Task: estimate the AM05 result for NiAl [R-3m] (started as C2/m).
Answer: density of states within about 0.2 eV of the Fermi level 0.410 states/eV per atom, mean Fermi velocity 6.105 10⁵ m/s, shear modulus (Hill average) 70.66 GPa, Young's modulus (Hill average) 184.7 GPa, elastic constant C11 252.9 GPa and elastic constant C12 108.2 GPa
In the lab, NiAl (Pm-3m) shows a Young's modulus of 193 GPa (polycrystal, 295 K). In the lab, NiAl (B2, Pm-3m) shows a shear modulus of 71.5 GPa (298 K).

Task: estimate the GW (G0W0 from PBE) result for GaIn2P3 [Imm2].
Answer: calculated band gap 1.55 eV

Q: What does DFT (r2SCAN) give for Cu4O2SeS [P2] (-2.25% biaxial strain in the (001) plane)?
A: The density of states within about 0.2 eV of the Fermi level is 0.417 states/eV per atom.

Q: What does DFT-LDA give for an atomically thin sheet of Al6Se5S?
A: The ionization energy is 5.80 eV.

Task: estimate the GFN1-xTB (tight binding) result for In6P5As [Cm] (-1% uniaxial strain along [001]).
Answer: energy relative to the unstrained cell 0.547 meV/atom and uniaxial stress, positive in tension -0.655 GPa

Q: What does DFT (PBEsol) give for FePt2Co [R-3m]?
A: The lattice constant a is 2.675 Å.

Task: estimate the PBE+U result for V2NiNa2F14 [C2/m].
Answer: volume 13.8 Å³ per atom

Q: What does MACE-MPA-0+D3(BJ) (machine-learned potential) give for AlCl3 [C2/m] (-0.75% biaxial strain in the (001) plane)?
A: The energy relative to the unstrained cell is 0.717 meV/atom and the mean in-plane stress, positive in tension is -0.675 GPa.

Q: What does DFT (PBEsol) give for Co3Rh3Ru2 [P3m1] (+1% biaxial strain in the (0001) plane)?
A: The volume is 12.7 Å³ per atom.

Task: estimate the DFT (PBEsol) result for SnFe3 [Fm-3m] (remark: without LO-TO splitting).
Answer: highest zone-center phonon 256 cm⁻¹

Task: estimate the SevenNet-l3i5 (machine-learned potential) result for an atomically thin sheet of InOCl (+1.2% biaxial strain in its plane) (remark: without LO-TO splitting).
Answer: highest zone-center phonon 544 cm⁻¹

Q: What does DFT (PBE) give for ordered In0.5Ga0.5N [P3m1] (+2% biaxial strain in the (0001) plane)?
A: The lattice constant a is 3.466 Å, the lattice constant c is 5.500 Å, the density is 6.168 g/cm³, the mean distance to the nearest neighbour is 2.032 Å, the shortest distance from N to its first shell of neighbours is 1.951 Å and the longest distance from N to its first shell of neighbours is 2.204 Å.

Q: What does DFT (PBEsol) give for Ga3P2As [P3m1] (at 4 GPa)?
A: The volume is 20.0 Å³ per atom.

Q: What does SevenNet-0 (machine-learned potential) give for B19 IrMo (+1% uniaxial strain along [010])?
A: The volume is 15.1 Å³ per atom.
As measured, unstrained IrMo (Pmma) has a volume of 14.64 Å³/atom (diffraction).

Task: estimate the PET-OMat-S (machine-learned potential) result for ZnK4CSe [R3m] (-2% biaxial strain in the (0001) plane).
Answer: energy relative to the unstrained cell 3.009 meV/atom and mean in-plane stress, positive in tension -0.767 GPa

Q: What does SCAN give for MnS [P63/mmc] (-2.4% uniaxial strain along [11-20], other dimensions held)?
A: The magnetic moment is 0.00 μB per atom.

Task: estimate the SevenNet-l3i5 (machine-learned potential) result for AlTi5SiC3 [R3m].
Answer: lowest optical phonon at the zone centre (negative if imaginary) 74.23 cm⁻¹

Task: estimate the GLLB-SC result for Zn2SSe [P-4m2] (-0.75% biaxial strain in the (110) plane).
Answer: hole mass (harmonic mean over directions) 0.401 m_e

Task: estimate the DFT (r2SCAN) result for GaNbO4 [P21/c].
Answer: volume 10.0 Å³ per atom
Experiment gives GaNbO4 (C2) a volume of 12.59 Å³/atom (diffraction).

Task: estimate the DFT (r2SCAN) result for TeSe3 [P4/mmm] (+1.6% uniaxial strain along [001], other dimensions held) (remark: doubtful).
Answer: mean Fermi velocity 12.15 10⁵ m/s and energy relative to the unstrained cell 1.974 meV/atom

Task: estimate the SevenNet-0 (machine-learned potential) result for antifluorite Rb2Se.
Answer: lowest optical phonon at the zone centre (negative if imaginary) 60.44 cm⁻¹

Task: estimate the DFT (PBE) result for C40 WSi2.
Answer: lattice constant a 4.615 Å, lattice constant c 6.646 Å, density 9.754 g/cm³, mean distance to the nearest neighbour 2.579 Å, shortest distance from W to its first shell of neighbours 2.591 Å and longest distance from W to its first shell of neighbours 2.689 Å
Measurements on WSi2 (P6222) find a = 4.614, c = 6.414 Å (hexagonal) and a density of 10.12 g/cm³ (CrSi2 type (C40), X-ray density).

Task: estimate the PBE+U result for SrEu4O5 [I4/m].
Answer: largest spin moment on one atom 6.720 μB

Q: What does DFT-LDA give for anatase HfO2 [I41/amd] (remark: doubtful: it includes the strain energy of another functional's geometry)?
A: The energy relative to the fluorite structure is 17.40 meV/atom.